First-principles data

Nb$_{2}$TaAl intermetallic (P4/mmm, tetragonal) by PET-OMat-S (machine-learned potential) → E$_{form}$ -0.2 eV/atom
CuRh$_{5}$Al$_{9}$ intermetallic (R3, rhombohedral) by MACE-MPA-0 (machine-learned potential) → atomic volume 16 A^3/atom
CoPtPd$_{2}$Si$_{5}$ (cobalt platinum palladium silicide) (P3m1, trigonal), +3% strain along [0001], no Poisson relaxation by r²SCAN+SOC → density of states within about 0.2 eV of the Fermi energy 0.353 states/eV per atom, elastic strain energy 8.294 meV/atom, tension-positive uniaxial stress 5.604 GPa
UO$_{2}$Br (Cmcm, orthorhombic), ε_[100] = +0.8%, uniaxial by vdW-DF2 (remark: doubtful: the gap is so narrow that the bands may be crossed or inverted) → computed electronic band gap 0.0 eV
Cs2PtBi2 (Cmcm) by GGA-PBEsol (remark: doubtful) → hole effective mass (harmonic mean over directions) 0.266 m₀
In2Ga3P5 (Cm), -2.4% uniaxial strain along [010] by mTASK → computed electronic band gap 2.2 eV; vs experimental value: Ga0.6In0.4P (alloy, F-43m): optical gap = 1.85 eV (continuous film 3-3.5 nm thick on GaP(111), ion-implanted and annealed, light absorption edge extrapolation)
CoPtPd$_{2}$ intermetallic (Pmm2, orthorhombic) by r²SCAN → softest optical mode frequency at q = 0 (negative if unstable) 86.78 cm-1
GeC (R3m, rhombohedral), at the lattice parameters of SiC by r²SCAN → mean NN distance 1.885 angstrom, mean bond length between the Ge site and its 4 nearest neighbours 1.886 angstrom
Pt5Ag (P4/mmm), +1.6% biaxial strain in the (100) plane by DFT-LDA → atomic volume 15 A^3/atom
PdAuAg$_{2}$Ga$_{6}$ intermetallic (P2, monoclinic) by MACE-MPA-0 (machine-learned potential) → atomic volume 19 A^3/atom
C54 TiSi2 (Fddd), +2.25% shear strain between [100] and [001] by r²SCAN → mean NN distance 2.525 angstrom, smallest first-neighbour distance of titanium 2.535 angstrom, longest Ti–X distance (X = first-shell neighbor) 2.782 angstrom
Fe7Sn (I4/mmm), -2% uniaxial strain along [001] by PBEsol+DMFT → largest persistent d-electron local moment in the paramagnet 2.347 μB, max. instantaneous d moment 2.610 μB
CO$_{2}$ (Pnma, orthorhombic), at a pressure of 1 GPa by r²SCAN+D3(BJ) → atomic volume 13 A^3/atom; vs experimental value: CO2 (Pa-3) at ambient pressure: volume = 14.82 Å³/atom (150 K, diffraction)
Nb$_{2}$TaC$_{2}$ (niobium tantalum carbide) (C2/c, monoclinic) by HSE → E$_{form}$ -0.7 eV/atom
CaPdZnGa$_{2}$ intermetallic (I$\bar{4}$m2, tetragonal), at a pressure of 2.5 GPa by GGA-PBEsol → atomic volume 18 A^3/atom
BaCaHf$_{2}$O$_{6}$ (barium calcium hafnium oxide) (Fm$\bar{3}$m, cubic) by r²SCAN+rVV10 → E$_{form}$ -3.6 eV/atom